Computed values

Compound	Space group	System	experiment	Theory	Remark	Result
BaCa4Te5	C2/m	-4.5% biaxial strain in the (001) plane	-	DFT (PBEsol)	-	lowest q = 0 optical phonon frequency ν_opt (minus sign if imaginary) 57.79 1/cm; relative permittivity ε_r (electronic contribution, averaged over directions) 7.207; mean long-wavelength refractive index 2.684
InGaB₂As₄	Amm2	-	-	PET-MAD-S 1.6 (machine-learned potential)	-	θ_D from the mean sound velocity 385.3 K
AlPS4	I-4	-3% biaxial strain in the (001) plane	unstrained AlPS4 (P222): volume = 23.99 Å³/atom (diffraction)	r2SCAN meta-GGA	-	cell volume per atom 22 Å³ per atom
zinc indium oxide Zn₂In₂O₅	R3m	-	-	DFT (PBEsol)	doubtful	ε_s 16